Calculated properties

Compound  Symmetry  System  experiment  Theory  Remark  Result
Y3Au  Cmcm  -  -  DFT (PBEsol)  -  density of states within about 0.2 eV of the Fermi level 1.335 states/eV per atom
nitrogen (N)  P6_3/mmc  -  N2 (Pa-3): optical gap = 8.5 eV (film, 6 K, VUV absorption)  DSH  -  calculated band gap 14.8 eV
In2BiSbO8  Immm  -  -  SCAN0  -  calculated smallest direct gap 2.208 eV
RhSnTe  P2_1/c  at 1.5 GPa  -  HSE06 hybrid DFT  -  longest distance from Rh to its first shell of neighbours 2.677 Å; change in volume -1.345 %
V3Se4Te2  P3m1  spins ferromagnetic  -  HSE06+D3(BJ)  -  net magnetic moment 0.4 μB per atom
Sr2YInTe4  P2/m  -  -  r2SCAN meta-GGA  -  density 5.202 g/cm³; mean distance to the nearest neighbour 3.203 Å; lattice constant a 7.864 Å; lattice constant b 4.630 Å; lattice constant c 8.231 Å; β of the conventional cell 108.7 °
LiNbO3-type zinc metastannate  -  -  -  r2SCAN meta-GGA  -  mean electron effective mass 0.22 electron masses
GaAsO3  R3m  -  -  mTASK  doubtful  hole mass (harmonic mean over directions) 1.639 m_e